ZnHfTiO5 [Pmma] was studied in DFT (r2SCAN), where its bulk modulus K equals 176 GPa. Within hybrid DFT (HSE06), Sr2SnO4 [Cmce] is found to have a calculated electronic band gap of 4.61 eV. Experiment gives it an optical gap of 4.6 eV (roughly, at an unstated temperature, by optical absorption). Ca5Al2 [Ibam, No. 72] was studied in DFT (r2SCAN), where its bulk modulus K equals 29 GPa. Mn4GeSe8 [F-43m, No. 216] was studied in DFT (r2SCAN), where its magnetic moment equals 1.16 μ_B/atom. Within hybrid DFT (HSE06), BaZn(PO4)F [Cc, No. 9] is found to have a calculated minimum direct band gap of 6.44 eV. Ag2BeSiO4 [Pca21, No. 29] was studied in hybrid DFT (HSE06), where its calculated electronic band gap equals 2.32 eV. Within DFT (r2SCAN), Y3Ni13Ru2 [Cmmm, No. 65] is found to have a bulk modulus K of 157 GPa. triclinic WO3 was studied in r²SCAN+rVV10, where its crystal density equals 7.52 g/cm^3, its energy relative to competing phases equals -55 meV/atom and its crystal binding energy relative to isolated atoms equals 6.57 eV per atom. As measured, WO3 (P-1) has a density of 7.16 g/cm³ (triclinic) and a cohesive energy of 6.3084 eV per atom (triclinic, 0 K). Within DFT (r2SCAN), ReGe2 [C2/m, No. 12] is found to have a modulus of rigidity of 104 GPa and a tensile modulus of 260 GPa. Mg17Cd5Be2Te23 [Amm2, No. 38] was studied in r²SCAN+rVV10, where its magnetic moment equals 0.00 μ_B/atom. Within a learned potential, on a structure that the potential relaxed and DFT didn't, KZr3O2N2 [P-3m1] is found to have an equilibrium volume V0 from ML force field relaxation only (no DFT relaxation) of 12.84 Å^3/atom, a MLIP formation energy (MLIP-relaxed structure, no DFT relaxation) of -2.297 eV per atom and a machine-learned force field energy above the hull of competing phases (MLFF-optimised geometry, not optimised by DFT) of 86 meV/atom. Ti4Co7Si4 [P-4m2, No. 115] was studied in DFT (r2SCAN), where its modulus of rigidity equals 109 GPa and its tensile modulus equals 278 GPa.